When LaCuOTe (space group P4/nmm) is calculated with r²SCAN, the formation energy is -2.1 eV/atom.
When tetragonal Cu$_4$O$_3$ (space group I4$_1$/amd, #141) is calculated with revTPSS, the formation energy is -0.4 eV/atom.
Experiment gives AuSn (P63/mmc) a formation enthalpy of -30.51 kJ/mol (273 K, liquid-metal solution calorimetry). When δ-AuSn is calculated with PET-OMat (a learned potential that was trained on PBE), at its own relaxed structure and not DFT's, the formation energy is -0.2 eV/atom.
When orthorhombic PbFeO(BO$_3$) (space group Pnma, #62) is calculated with r2SCAN+U, the formation energy is -2.0 eV/atom.